Simulation summary

Crystal	Space group	System	Theory	Remark	Result	observed
Rh10SnGe5	Pm	biaxially strained by +3% in the (001) plane	r2SCAN	-	DOS within ~0.4 eV of E_F 0.531 states/eV per atom; elastic strain energy 18.31 meV per atom; average in-plane stress (σ_xx + σ_yy)/2 (tensile > 0) 6.127 GPa	-
Nb2CoAl4	Cm	nonmagnetic calculation	r2SCAN	-	DOS within ~0.4 eV of E_F 0.557 states/eV per atom; E − E(FM start) 239.1 meV per Co atom	-
MoWSi4	P4/nmm	biaxially strained by -1% in the (001) plane	r2SCAN	-	DOS within ~0.4 eV of E_F 0.088 states/eV per atom; elastic strain energy 4.570 meV per atom; average in-plane stress (σ_xx + σ_yy)/2 (tensile > 0) -5.443 GPa	-
FeCoNi6	Cmcm	biaxially strained by +1% in the (010) plane	r2SCAN	-	DOS within ~0.4 eV of E_F 0.864 states/eV per atom; spin polarisation of the electronic states near the Fermi level -68.46 %; largest local spin magnetic moment μ_spin 3.200 Bohr magnetons; elastic strain energy 1.866 meV per atom; average in-plane stress (σ_xx + σ_yy)/2 (tensile > 0) 2.494 GPa	-
V2GaS4	I41/amd	-	HSE06	doubtful: the run may have ended in a false, metastable or unconverged electronic or spin state	DOS within ~0.4 eV of E_F 0.167 states/eV per atom	-
MgTiRh4Zn2	I-4m2	-	r2SCAN	-	DOS within ~0.4 eV of E_F 0.382 states/eV per atom; total energy with respect to the P4/mmm configuration with 100% unlike-atom pairs 12.76 meV per atom	-
Hf4ZrS8Te2	C2/m	at 1 GPa	rev-vdW-DF2	-	DOS within ~0.4 eV of E_F 0.203 states/eV per atom	-
ZrMn6GaPb5	P-6m2	-	LDA	not the ground state	DOS within ~0.4 eV of E_F 0.627 states/eV per atom; spin polarisation of the electronic states near the Fermi level -10.64 %; largest local spin magnetic moment μ_spin 2.546 Bohr magnetons	-
W2Re2S5Te3	P3m1	biaxially strained by +1% in the (0001) plane	rev-vdW-DF2	-	DOS within ~0.4 eV of E_F 0.377 states/eV per atom; elastic strain energy 2.517 meV per atom; average in-plane stress (σ_xx + σ_yy)/2 (tensile > 0) 1.981 GPa	-
Cu4AlGa	Pmc21	fixed Au4AlGa cell	HSE06	-	DOS within ~0.4 eV of E_F 0.250 states/eV per atom	-
Hf4NbCrN6	Amm2	-	PBEsol+SOC	doubtful: the run may have ended in a false, metastable or unconverged electronic or spin state	DOS within ~0.4 eV of E_F 0.529 states/eV per atom; largest local spin magnetic moment μ_spin 0.001 Bohr magnetons	-
ZnCoTe2	P-4m2	-	LDA	doubtful: it relaxed to a cell whose proportions differ from the given one's by over 8%	DOS within ~0.4 eV of E_F 0.977 states/eV per atom; largest local spin magnetic moment μ_spin 0.000 Bohr magnetons	-
In2PAs	P-3m1	-	EV93	-	DOS within ~0.4 eV of E_F 0.338 states/eV per atom	-
Sn3Hg3Se5Te	P4mm	-	r2SCAN	-	DOS within ~0.4 eV of E_F 0.286 states/eV per atom	-
Co2AlSi	Fm-3m	ferromagnetic (111) sheets with alternating magnetization	WC	-	DOS within ~0.4 eV of E_F 0.762 states/eV per atom; largest local spin magnetic moment μ_spin 0.000 Bohr magnetons	-
In5AlP3Sb3	Amm2	-	PBEsol	-	DOS within ~0.4 eV of E_F 0.362 states/eV per atom; isotropic shear modulus μ (Hill approximation) 21.65 GPa; Young's modulus (Voigt–Reuss–Hill average) 57.85 GPa; isotropic Poisson ratio (VRH) 0.336; longitudinal wave velocity of the polycrystalline aggregate 3.753 km/s; transverse acoustic velocity v_T in polycrystalline form 1.865 km/s	-
C4N5Te3	P-1	-	r2SCAN+D3(BJ)	-	DOS within ~0.4 eV of E_F 0.191 states/eV per atom	-
Ti3Se5	C2/c	+3.6% uniaxial strain along [010], other dimensions held	PBEsol	-	DOS within ~0.4 eV of E_F 0.671 states/eV per atom; elastic strain energy 8.562 meV per atom; σ (uniaxial, tension positive) 4.211 GPa	-
AlB2-type CrB2	-	uniaxially strained by -1% along [0001]	PBEsol	-	DOS within ~0.4 eV of E_F 0.668 states/eV per atom; largest local spin magnetic moment μ_spin 1.095 Bohr magnetons; elastic strain energy 0.887 meV per atom; σ (uniaxial, tension positive) -3.523 GPa	unstrained CrB2 (hexagonal C32 (AlB2-type), P6/mmm): ordered moment 0.5 μB (single crystal, for Cr, neutron scattering)
Zr8Cu2AsP	P4/m	-	PBEsol	-	DOS within ~0.4 eV of E_F 0.899 states/eV per atom	-
HfTiZr2O2	P1	at 1.5 GPa	PBEsol	-	DOS within ~0.4 eV of E_F 0.403 states/eV per atom	-
W5Mo7	P2/m	biaxially strained by +1% in the (001) plane	LDA	doubtful	DOS within ~0.4 eV of E_F 0.583 states/eV per atom	-
Cu4Ag2Al9	C2/m	-	N12	-	DOS within ~0.4 eV of E_F 0.330 states/eV per atom	-
TaMoSSe3	P-3m1	at 8 GPa	HISS	-	DOS within ~0.4 eV of E_F 0.266 states/eV per atom	-
Ta2WVS8	P3m1	-	r2SCAN+rVV10	doubtful	DOS within ~0.4 eV of E_F 0.390 states/eV per atom; spin polarisation of the electronic states near the Fermi level -6.00 %	-
BaSrIr2Rh4In8	P2/m	-	HISS+SOC	-	DOS within ~0.4 eV of E_F 0.385 states/eV per atom	-
Pt3In2	P63/mmc	+3.6% shear deformation between [0001] and [11-20]	PBEsol	-	DOS within ~0.4 eV of E_F 0.217 states/eV per atom; elastic strain energy 3.327 meV per atom; shear stress σ_s 1.594 GPa	-
spinel CuRh2S4	-	-	SCAN	-	DOS within ~0.4 eV of E_F 0.497 states/eV per atom	-
Fe4Pd4Co5	I4/m	-	r2SCAN	-	DOS within ~0.4 eV of E_F 0.643 states/eV per atom; spin polarisation of the electronic states near the Fermi level -61.66 %; largest local spin magnetic moment μ_spin 3.087 Bohr magnetons	-
ReMo2PtTe8	P2/m	-	LDA	-	DOS within ~0.4 eV of E_F 0.845 states/eV per atom	-
CaGaGe	P63/mmc	fixed CaGaPb cell	WC	-	DOS within ~0.4 eV of E_F 0.278 states/eV per atom	-
Ta2Mo2S7Te	P3m1	uniaxial [1-100] strain of +1%, laterally clamped	HSE06+D3(BJ)	-	DOS within ~0.4 eV of E_F 0.286 states/eV per atom	-